Calculated properties

HfWSi4 (Amm2) by PET-OMat-S (machine-learned potential) => shear modulus (Hill average) 58.22 GPa, Young's modulus (Hill average) 154.8 GPa, Poisson's ratio (Hill average) 0.329, longitudinal speed of sound in a polycrystal 5.147 km/s, transverse speed of sound in a polycrystal 2.597 km/s, elastic Debye temperature 349.8 K
ordered Hf0.5Ti0.5O2 (P21) by GGA-PBEsol => formation energy -3.37 eV per atom; vs expt.: HfTiO4 (orthorhombic alpha-PbO2 type, disordered, Pbcn): formation enthalpy -2034 kJ/mol (powder, 298 K, oxide-melt solution calorimetry with tabulated oxide enthalpies)
Mn2CoCuSb2 (R3m) by GGA-PBEsol => density of states within about 0.2 eV of the Fermi level 0.284 states/eV per atom, spin polarisation near the Fermi level 96.90 %, largest spin moment on one atom 3.718 μB
ordered Ga0.625Al0.375P0.5As0.5 (Cm) by GGA-PBEsol => lowest optical phonon at the zone centre (negative if imaginary) 63.18 cm⁻¹
TiSn3S4Se4 (C2/m), -2.4% axial strain in the [001] direction by r²SCAN => longest distance from S to its first shell of neighbours 2.606 Å, mean transverse strain 0.600 %
V2Pd2AgSb4 (I4/mmm) by GGA-PBE => volume 21.6 Å³ per atom
γ-TiH (P42/mmc), biaxially strained by -2.4% in the (001) plane by GGA-PBEsol (remark: doubtful) => energy relative to the unstrained cell 7.502 meV/atom
ordered BaZr0.5Ti0.5O3 (Amm2), biaxially strained by +2% in the (100) plane by PET-MAD-S 1.6+D3(BJ) (machine-learned potential) => lowest optical phonon at the zone centre (negative if imaginary) 87.12 cm⁻¹
InN by PBEsol+D3(BJ) => bulk modulus 130 GPa; vs expt.: bulk modulus 125.5 GPa (powder, x-ray diffraction in a diamond-anvil cell)
SnZnO2 (P-4m2) by r²SCAN => computed band gap 0.00 eV
monoclinic HfO2 by PET-MAD-S 1.6 (machine-learned potential) => volume 11.6 Å³ per atom; vs expt.: volume 11.53 Å³/atom (diffraction)
CdMnSeTe (Cm) by GGA-PBE (remark: doubtful) => hole mass (harmonic mean over directions) 0.414 m_e